HSE06 hybrid DFT predicts that a Ga dopant on a Fe site in FeZnSn2O6 (iron zinc tin oxide) (R3, rhombohedral) (1 in 4) has a DOS near EF (about ±0.4 eV) of 0.034 states/eV per atom, a spin polarization near EF of -4.95 %, a M_tot per cell of 11.98 Bohr magnetons and a largest atomic spin magnetic moment of 3.550 Bohr magnetons. HSEsol predicts that a neutral Cl-on-S antisite defect in a sheet of AlClS (36-atom cell) (remark: doubtful: the step to a band edge, which was taken from another method's bands, may not hold here) has a VBM depth below vacuum of 4.3 eV. r2SCAN meta-GGA gives the (100) facet of C3Si2W (Imm2, orthorhombic) (7.6 Å film) an E_vac − EF of 4.7 eV. PET-OMAD-S (machine-learned potential) predicts that ScTa6Nb2 intermetallic (Immm, orthorhombic) has an incompressibility of 142 GPa. r2SCAN meta-GGA predicts that a Fe dopant on a Cr site in WMo2Cr intermetallic (P4/mmm, tetragonal) (1 in 8) (remark: doubtful: the cells may be in different spin or electronic states, so their differences needn't come from the stated change) has a cell parameter a of 3.099 angstrom, a c lattice constant of 6.162 angstrom, a mean dopant-site bond length (CN = 8) of 2.662 angstrom and a change in cell volume per atom of 0.405 %. r2SCAN+D3(BJ)-ATM gives a Be dopant on an In site (site 2 of 2) in bixbyite In2O3 (Ia-3, cubic) (1 in 16) a M_tot per cell of 1 Bohr magnetons and a largest atomic spin magnetic moment of 0.315 Bohr magnetons. DFT (PBEsol) predicts that the (001) facet of As4Ba3Si2 (C2/c, monoclinic) (9.7 Å film) has a theoretical Eg of 0.7 eV. r2SCAN meta-GGA predicts that Mg2CdZn2Te5 (magnesium cadmium zinc telluride) (I-4m2, tetragonal) has a theoretical direct band gap of 1.889 eV. HSE06 hybrid DFT predicts that rock-salt PuSb (remark: doubtful: the cells may be in different spin or electronic states, so their differences needn't come from the stated change) has a net spin moment of 2.5 μ_B/atom. When PuSb (Fm-3m) is measured, the net moment is 0.335 μB/atom (by magnetisation measurements). HSE06 hybrid DFT predicts that the (10-10) facet of CdSn3Se4 (cadmium tin selenide) (R-3m, rhombohedral) (4.8 Å film) (remark: doubtful: the cells may differ in a second way, such as a distortion that only some of them made, so their differences needn't come from the stated change) has an electron affinity of 3.9 eV. PET-OMAD-S (machine-learned potential) gives ordered Ir3Te1.5S0.5 (R3, rhombohedral) an ω_max(Γ) of the simulation cell of 250.3 cm-1. DFT (PBEsol) gives Ti4IrRh (P4/mmm) an atomic volume of 15 Å^3/atom. optB88-vdW predicts that SrYPb6 intermetallic (Fm-3m, cubic) has a transverse acoustic velocity vT in polycrystalline form of 1.188 km s⁻¹ and a Debye temperature (elastic) of 126.9 K. PET-OMat-S (machine-learned potential) predicts that the (010) surface of Y3Ir (Pnma) (13.8 Å film) has a surface formation energy of 0.7 J m⁻². DFT (PBEsol) predicts that the (101) facet of Ca4PtAu intermetallic (P4/mmm, tetragonal) (4.0 Å film) has a surface formation energy of 0.6 J m⁻². WC gives the (10-11) facet of Mg2Rh3Ge2 (magnesium rhodium germanide) (R-3m, rhombohedral) (10.9 Å film) an E_vac − EF of 4.0 eV. r2SCAN+D3(BJ) gives a Sn dopant on a S site (site 8 of 8) in ZnS (zinc sulfide) (P3m1, trigonal) (1 in 24) a M_tot per cell of 2 Bohr magnetons and a largest atomic spin magnetic moment of 0.371 Bohr magnetons. DFT (PBEsol) gives Mg6AuBi2 (P-62m) an incompressibility of 48 GPa. r2SCAN meta-GGA predicts that the (100) facet of HgSeTeZn (Pmn21, orthorhombic) (6.4 Å film) has a VBM depth below vacuum of 5.5 eV. DFT (PBEsol) gives AgAl4 intermetallic (I4/m, tetragonal) a cell parameter a of 6.372 angstrom and a c lattice constant of 4.033 angstrom. rev-vdW-DF2 gives a neutral S-on-W antisite defect in WSnS4 (tungsten tin sulfide) (P-3m1, trigonal) (48-atom cell, from the pure elements) (remark: doubtful: it includes the strain energy of another functional's geometry) an E_f of 5.3 eV. sX-LDA predicts that the (001) facet of SrPb2F6 (strontium lead fluoride) (Immm, orthorhombic) (6.2 Å film) has a VBM depth below vacuum of 7.4 eV. HSE06 hybrid DFT gives a neutral Cu-on-Ge antisite defect (4-fold site) in Ba2Cu4SnGe3 (barium copper tin germanide) (P-4m2, tetragonal) (30-atom cell, from the pure elements) (remark: doubtful: it includes the strain energy of another functional's geometry) an E_f of 0.4 eV. r2SCAN meta-GGA predicts that the (10-10) facet of BaHfS3 (barium hafnium sulfide) (R-3c, rhombohedral) (6.1 Å film) has a VBM depth below vacuum of 5.9 eV. PET-OMat-S (machine-learned potential) gives V6CrOs5 intermetallic (Immm, orthorhombic) an incompressibility of 270 GPa. r2SCAN+D3(BJ) predicts that a 2D sheet of AgBrCl (Cm, monoclinic) (2 layers) has a DOS near EF (about ±0.2 eV) of 0.700 states/eV per atom. DFT (PBEsol) gives a neutral B interstitial in Cu9Zn2Ge (P4/mmm) (48-atom cell) a DOS near EF (about ±0.4 eV) of 0.265 states/eV per atom. HSE12s gives the (10-11) facet of Pt2Ag3 intermetallic (R-3m, rhombohedral) (4.8 Å film) (remark: doubtful) an E_vac − EF of 4.9 eV. MS-B86bl gives a neutral V-on-Al antisite (14-fold site) in V2Al3 (C2/m) (30-atom cell) a DOS near EF (about ±0.4 eV) of 0.566 states/eV per atom. optB86b-vdW gives CGeHfZr (P-6m2, hexagonal) a DOS near EF (about ±0.4 eV) of 0.368 states/eV per atom. MACE-MPA-0 (machine-learned potential) predicts that O substituting for S in stannite Cu2ZnGeS4 (I-42m) (1 in 16) has an energy of substitution of -0.9 eV. r2SCAN meta-GGA predicts that a Sb dopant on a Pb site in CaPb4S5 (calcium lead sulfide) (I4/m, tetragonal) (1 in 12) has a cell parameter a of 9.366 angstrom, a c lattice constant of 5.918 angstrom, a mean dopant-site bond length (CN = 6) of 2.860 angstrom and a change in cell volume per atom of -0.366 %.